DFT results

Measurements on InSb (F-43m) find a volume of 33.85 Å³/atom (diffraction). Within CHGNet 0.3.0 (machine-learned potential), InSb [No. 205] is found to have a volume of 33.7 Å³/atom.
Within SevenNet-0 (machine-learned potential), Al₄Co₂PtRu [No. 65] is found to have a volume of 12.8 Å³/atom.
In the lab, NbO3Sr (Pnma) shows a volume of 13.07 Å³/atom (diffraction). Within DFT-PBE, cubic perovskite NbO₃Sr is found to have a volume of 13.4 Å³/atom.
Measurements on O3SrTi (Pm-3m) find a volume of 11.91 Å³/atom (diffraction). Within PET-OMAD-S (machine-learned potential), cubic O₃SrTi [No. 221] is found to have a volume of 11.8 Å³/atom.
Within DFT-PBEsol, zinc-blende GeSn is found to have a volume of 28.5 Å³/atom.
Within DFT-PBEsol, BiNaO₆SnTi [No. 146] (under uniaxial strain of -1% in the [11-20] direction) is found to have a volume of 12.2 Å³/atom.
Within MACE-MPA-0 (machine-learned potential), KMgYN2 [P-4m2] (at 2 GPa) is found to have a volume of 20.3 Å³/atom.
Experimentally, unstrained Ni3Sn4 (C2/m) has a volume of 17.86 Å³/atom (diffraction). Ni₃Sn₄ [No. 12] (under uniaxial strain of -1.5% in the [001] direction) was studied in DFT-PBEsol, where its volume equals 17.4 Å³/atom.
In the lab, Ga2O3 (C2/m) shows a volume of 10.44 Å³/atom (273 K, diffraction). CaIrO3-type Ga₂O₃ was studied in GFN1-xTB (tight binding), where its volume equals 10.3 Å³/atom.
In experiments on Cu2NiSn (Fm-3m), the volume is 13.26 Å³/atom (diffraction). Cu₂NiSn [No. 216] was studied in WC, where its volume equals 13.4 Å³/atom.
Within SevenNet-0 (machine-learned potential), CuPt-ordered AlAs₂Ga ((0001) biaxial strain, ε = +1.2%) is found to have a volume of 24.0 Å³/atom.
O₄TiZr [No. 4] (under uniaxial strain of -3% in the [010] direction) was studied in PET-OMat-S (machine-learned potential), where its volume equals 10.9 Å³/atom.